Simulation summary

Q: What does HSE03 give for the (11$\bar{2}$0) surface plane of ordered HgSe$_{0.5}$Te$_{0.5}$ (R3m) (t$_{film}$ = 9.1 Å)?
A: The conduction band minimum below the vacuum level is 4.33 eV.

Q: What does DFT (PBE) give for the (111) surface plane of fluorite-type titanium hydride (t$_{film}$ = 12.8 Å)?
A: The surface energy per unit area is 1.30 J m⁻².

Q: What does DFT (LDA) give for ordered Mg$_{0.25}$Cd$_{0.25}$Zn$_{0.5}$O (Amm2)?
A: The volume per atom is 13.1 Å3/atom.

Q: What does DFT (PBE) give for the (11$\bar{2}$0) surface plane of ordered Ga$_{0.6}$Al$_{0.4}$P (R3m) (t$_{film}$ = 5.8 Å)?
A: The mean nearest-neighbor separation is 2.358 angstrom, the vertical distance between the film's topmost and bottommost nuclei is 4.311 angstrom and the minimum atomic pair distance r$_{min}$ is 2.339 angstrom.

Task: estimate the DFT (LDA) result for a tin dopant on an aluminum site ($\mathrm{Sn_{Al}}$) (site 2 of 5) in ordered AlP$_{0.5}$As$_{0.5}$ (P$\bar{3}$m1) (site fraction 1/24).
Answer: electronic DOS in a window of about ±0.4 eV centered on the Fermi energy 0.215 states/eV per atom

Task: estimate the DFT (PBE) result for the (11$\bar{2}$0) surface plane of ordered Ga$_{0.5}$Al$_{0.5}$As$_{0.5}$Sb$_{0.5}$ (R3m) (t$_{film}$ = 4.1 Å).
Answer: calculated electronic band gap 1.49 eV

Q: What does DFT (r2SCAN) give for Mn3Ni2Si (Fd-3m)?
A: The electronic DOS in a window of about ±0.4 eV centered on the Fermi energy is 0.366 states/eV per atom, the degree of spin polarisation around E$_F$ is 7.44 % and the maximum spin magnetic moment on a single atom is 3.581 μ_B.

Task: estimate the PBE+D3 result for a neutral gallium monovacancy ($\mathrm{V_{Ga}}$) (next to 2 As and 2 P) in ordered In$_{0.4}$Ga$_{0.6}$P$_{0.4}$As$_{0.6}$ (Cm) (30-atom supercell) (remark: doubtful).
Answer: net spin magnetic moment per cell 0.000 μ_B and maximum spin magnetic moment on a single atom 0.000 μ_B

Q: What does EAM (force field) give for the (0001) surface of hcp Ni (P63/mmc) (8.0 Å film)?
A: The surface energy per unit area is 1.57 J m⁻².
In the lab, Ni (fcc, Fm-3m) shows a mean surface energy of 2.27 J/m² (value for 0 K).

Q: What does SevenNet-l3i5 (machine-learned potential) give for strontium (Sr) (Fm$\bar{3}$m)?
A: The polycrystalline longitudinal sound velocity is 2.679 km/s, the transverse elastic wave velocity in the polycrystal is 1.595 km/s and the elastic Debye temperature θ$_D$ is 138.4 K.
Experimentally, Sr (Fm-3m) has a longitudinal speed of sound of 2780 m/s (α (Cu type, fcc)), a transverse speed of sound of 1.45 km/s and a Debye temperature of 147 K (fcc).

Task: estimate the DFT (PBEsol) result for the (0001) surface plane of α-quartz germania (P3$_2$21) (t$_{film}$ = 11.4 Å).
Answer: vertical distance between the film's topmost and bottommost nuclei 8.826 angstrom

Q: What does DFT (LDA) give for Co1 Ge4 Ir1 Ni6 Si4 (Pm)?
A: The electronic DOS in a window of about ±0.4 eV centered on the Fermi energy is 0.333 states/eV per atom.